Simulation summary

SnGeSi2O8 (Amm2); SevenNet-0 (machine-learned potential); GH 126.0 GPa; modulus of elasticity (Hill average) 321.6 GPa; maximum zone-centre phonon frequency ω_max of the modelled cell 904.1 cm^-1; ΔE relative to the Pmmm configuration -7.856 meV atom⁻¹
Ti6GaAlC2 (P4/mmm); PET-OMat-S (machine-learned potential); GH 91.88 GPa; modulus of elasticity (Hill average) 228.8 GPa; elastic constant C11 297.8 GPa; elastic constant C12 76.65 GPa; elastic constant C13 74.79 GPa; elastic constant C33 298.8 GPa
hexagonal Pd3Co3GeSi2 (P-6); MACE-MPA-0 (machine-learned potential); GH 69.45 GPa; modulus of elasticity (Hill average) 184.1 GPa; elastic constant C11 253.3 GPa; elastic constant C12 122.7 GPa; elastic constant C13 146.7 GPa; elastic constant C33 241.8 GPa
cubic Nb (niobium) (Im-3m); PET-OMAD-S (machine-learned potential); GH 22.19 GPa; modulus of elasticity (Hill average) 63.39 GPa; elastic constant C11 196.3 GPa; elastic constant C12 123.0 GPa; elastic constant C44 15.66 GPa; vs lab value: shear modulus 37.5 GPa (bcc, polycrystal, 298 K), Young's modulus 104.9 GPa (bcc), C11 246.5 GPa (bcc, single crystal, 300 K), C12 133 GPa (bcc), C44 28.7 GPa (single crystal, 300 K)
MgCdHg3Te5 (Imm2); DFT (PBEsol); GH 13.22 GPa; modulus of elasticity (Hill average) 35.75 GPa; Poisson's ratio (Hill) 0.352; aggregate compressional wave velocity VP 2.944 km s⁻¹; speed of sound (shear waves, polycrystal) 1.407 km s⁻¹; Debye temperature from elastic constants 145.1 K
monoclinic MnFe2Ni3 (C2/m); PET-OMat-S (machine-learned potential); GH 70.03 GPa; modulus of elasticity (Hill average) 176.5 GPa; Poisson's ratio (Hill) 0.260; aggregate compressional wave velocity VP 5.100 km s⁻¹; speed of sound (shear waves, polycrystal) 2.905 km s⁻¹; Debye temperature from elastic constants 426.8 K
hexagonal-diamond germanium (P6_3/mmc); GFN1-xTB (tight binding); GH 32.15 GPa; modulus of elasticity (Hill average) 83.66 GPa; elastic constant C11 117.2 GPa; elastic constant C12 53.53 GPa; elastic constant C13 39.84 GPa; elastic constant C33 129.3 GPa; vs lab value: Ge (Fd-3m): shear modulus 55.3 GPa, Young's modulus 128 GPa
Ga4As3Sb (Amm2); GFN1-xTB (tight binding); GH 26.30 GPa; modulus of elasticity (Hill average) 68.21 GPa; Poisson's ratio (Hill) 0.297; empirically estimated Vickers hardness 3.972 GPa; aggregate compressional wave velocity VP 4.213 km s⁻¹; speed of sound (shear waves, polycrystal) 2.266 km s⁻¹
monoclinic Li6S2HI (C2); MACE-MPA-0 (machine-learned potential); GH 12.65 GPa; modulus of elasticity (Hill average) 32.77 GPa
rhombohedral HgSnGeO (R3m); SevenNet-l3i5 (machine-learned potential); GH 11.28 GPa; modulus of elasticity (Hill average) 31.11 GPa; elastic constant C11 55.05 GPa; elastic constant C12 32.46 GPa; elastic constant C13 37.18 GPa; elastic constant C33 67.99 GPa
rhombohedral BiIn2GaO6 (R3); MACE-MPA-0+D3(BJ) (machine-learned potential); GH 54.22 GPa; modulus of elasticity (Hill average) 143.9 GPa; elastic constant C11 246.8 GPa; elastic constant C12 136.7 GPa; elastic constant C13 87.43 GPa; elastic constant C33 174.1 GPa
Ag2CuAl9 (P4/mmm); PET-OMat-S (machine-learned potential); GH 7.03 GPa; modulus of elasticity (Hill average) 20.48 GPa; elastic constant C11 100.0 GPa; elastic constant C12 64.68 GPa; elastic constant C13 67.15 GPa; elastic constant C33 104.1 GPa
Cd2Be3S4Te (R3m); PET-OMat-S (machine-learned potential); GH 25.22 GPa; modulus of elasticity (Hill average) 66.28 GPa; elastic constant C11 79.00 GPa; elastic constant C12 37.16 GPa; elastic constant C13 44.77 GPa; elastic constant C33 150.2 GPa
Fe2CoNiB2 (Pma2); PET-OMat-S (machine-learned potential); GH 103.6 GPa; modulus of elasticity (Hill average) 267.6 GPa
CsAu3NI (P3m1); PET-OMAD-S (machine-learned potential); GH 6.04 GPa; modulus of elasticity (Hill average) 16.01 GPa; elastic constant C11 42.02 GPa; elastic constant C12 32.34 GPa; elastic constant C13 6.24 GPa; elastic constant C33 10.72 GPa
trigonal LaYSc2O6 (P-3m1); MACE-MPA-0 (machine-learned potential); GH 61.73 GPa; modulus of elasticity (Hill average) 161.7 GPa; elastic constant C11 217.4 GPa; elastic constant C12 111.2 GPa; elastic constant C13 104.7 GPa; elastic constant C33 200.3 GPa
trigonal NbMoN2 (P-3m1); PET-OMAD-S (machine-learned potential); GH 201.8 GPa; modulus of elasticity (Hill average) 502.9 GPa; maximum zone-centre phonon frequency ω_max of the modelled cell 595.2 cm^-1; Poisson's ratio (Hill) 0.246; aggregate compressional wave velocity VP 8.237 km s⁻¹; speed of sound (shear waves, polycrystal) 4.782 km s⁻¹
trigonal Au2CuInSn (P3m1); PET-OMAD-S (machine-learned potential); GH 14.17 GPa; modulus of elasticity (Hill average) 40.41 GPa; elastic constant C11 118.6 GPa; elastic constant C12 93.23 GPa; elastic constant C13 63.92 GPa; elastic constant C33 136.6 GPa
cubic ordered Sn0.625Si0.375 (P-43m); DFT (r2SCAN); GH 36.23 GPa; modulus of elasticity (Hill average) 89.62 GPa; elastic constant C11 91.99 GPa; elastic constant C12 39.13 GPa; elastic constant C44 44.75 GPa; Poisson's ratio (Hill) 0.237
orthorhombic YTaO4 (yttrium tantalate) (Pbcn); MACE-MPA-0 (machine-learned potential); GH 78.70 GPa; modulus of elasticity (Hill average) 204.4 GPa; Poisson's ratio (Hill) 0.298; aggregate compressional wave velocity VP 6.229 km s⁻¹; speed of sound (shear waves, polycrystal) 3.339 km s⁻¹; Debye temperature from elastic constants 471.1 K; vs lab value: YTaO4 (P2/c): Young's modulus 182 GPa (film, nanoindentation)
tetragonal InNaO (P4/mmm); MACE-MPA-0 (machine-learned potential); GH 37.93 GPa; modulus of elasticity (Hill average) 94.36 GPa; maximum zone-centre phonon frequency ω_max of the modelled cell 376.1 cm^-1
cubic Ca2TiMoO6 (Fm-3m); SevenNet-l3i5 (machine-learned potential); GH 5.45 GPa; modulus of elasticity (Hill average) 16.17 GPa; elastic constant C11 205.9 GPa; elastic constant C12 157.5 GPa; elastic constant C44 0.54 GPa; Poisson's ratio (Hill) 0.484
cubic Li3PbGaTe4 (P-43m); PET-OMAD-S (machine-learned potential); GH 7.33 GPa; modulus of elasticity (Hill average) 20.40 GPa; elastic constant C11 42.47 GPa; elastic constant C12 25.44 GPa; elastic constant C44 6.64 GPa
orthorhombic Co2PtNi (Pmmm); EAM (force field); GH 57.41 GPa; modulus of elasticity (Hill average) 156.5 GPa; Poisson's ratio (Hill) 0.363; aggregate compressional wave velocity VP 4.517 km s⁻¹; speed of sound (shear waves, polycrystal) 2.093 km s⁻¹; Debye temperature from elastic constants 308.5 K
Ti (Fm-3m); GFN1-xTB (tight binding); GH 61.62 GPa; modulus of elasticity (Hill average) 163.0 GPa; elastic constant C11 222.3 GPa; elastic constant C12 118.4 GPa; elastic constant C44 69.03 GPa; Poisson's ratio (Hill) 0.323; vs lab value: Ti (P63/mmc): shear modulus 45 GPa (298 K, annealed), Poisson's ratio 0.35 (298 K); Ti (hcp, P63/mmc): Young's modulus 116 GPa
tetragonal BaSc4Si3 (P4/mmm); SevenNet-l3i5 (machine-learned potential); GH 26.67 GPa; modulus of elasticity (Hill average) 70.23 GPa; elastic constant C11 94.88 GPa; elastic constant C12 48.96 GPa; elastic constant C13 48.12 GPa; elastic constant C33 94.63 GPa
MgGeN2 (R3m); PET-MAD-S 1.6 (machine-learned potential); GH 82.11 GPa; modulus of elasticity (Hill average) 205.2 GPa; elastic constant C11 273.8 GPa; elastic constant C12 85.19 GPa; elastic constant C13 47.21 GPa; elastic constant C33 323.9 GPa
cubic perovskite barium stannate; PET-OMat-S (machine-learned potential); GH 87.35 GPa; modulus of elasticity (Hill average) 215.1 GPa; elastic constant C11 247.9 GPa; elastic constant C12 76.22 GPa; elastic constant C44 88.35 GPa; Poisson's ratio (Hill) 0.231; vs lab value: shear modulus 99.9 GPa (cubic, ceramic), Young's modulus 244 GPa (ceramic, 298 K, 95% dense), Poisson's ratio 0.22 (cubic, ceramic, 298 K, about 95% dense, derived from measured E and G)
trigonal ordered HgS0.5Te0.5 (P3m1); DFT (PBEsol) (remark: doubtful); GH 12.87 GPa; modulus of elasticity (Hill average) 35.40 GPa; elastic constant C11 64.68 GPa; elastic constant C12 40.08 GPa; elastic constant C13 34.19 GPa; elastic constant C33 82.33 GPa
monoclinic LiIn5Te8 (C2); PET-OMat-S+D3(BJ) (machine-learned potential); GH 13.48 GPa; modulus of elasticity (Hill average) 34.33 GPa
trigonal ordered Hg0.25Zn0.75Se0.5Te0.5 (P3m1); PET-OMAD-S (machine-learned potential); GH 15.52 GPa; modulus of elasticity (Hill average) 42.22 GPa; elastic constant C11 70.47 GPa; elastic constant C12 39.85 GPa; elastic constant C13 34.22 GPa; elastic constant C33 99.39 GPa
orthorhombic Mg6As2BiSb (Ama2); SevenNet-l3i5 (machine-learned potential); GH 16.75 GPa; modulus of elasticity (Hill average) 43.68 GPa; maximum zone-centre phonon frequency ω_max of the modelled cell 264.9 cm^-1; ΔE relative to the Fmm2 configuration 13.26 meV atom⁻¹